DFT results

Within DFT-PBEsol, BCaGeH (space group No. 156) is found to have a bulk modulus B0 of 80 GPa.
Measurements on CTa (Fm-3m) at ambient pressure find a bulk modulus of 330 GPa. Within DFT-PBEsol, B1 CTa (external pressure of 8 GPa) is found to have a bulk modulus B0 of 381 GPa.
AlPt₂Ta (space group No. 123) was studied in MACE-MPA-0 (machine-learned potential), where its bulk modulus B0 equals 229 GPa.
In the lab, NiTe (P63/mmc) shows a bulk modulus of 103 GPa. NiAs-type NiTe (space group P63/mmc) was studied in PET-OMat-S (machine-learned potential), where its bulk modulus B0 equals 93 GPa.
ordered Sc₀.₅Al₀.₅N (space group No. 156) was studied in DFT-PBEsol, where its bulk modulus B0 equals 162 GPa.
Within DFT-PBEsol, anti-CdI2-type CTa₂ is found to have a bulk modulus B0 of 272 GPa.
As measured, BeTe (zinc blende (B3), F-43m) has a bulk modulus of 66.8 GPa (powder, 300 K). wurtzite BeTe was studied in DFT-PBEsol, where its bulk modulus B0 equals 60 GPa.
Within DFT-PBEsol, CaCN2 (space group R-3m) is found to have a bulk modulus B0 of 75 GPa.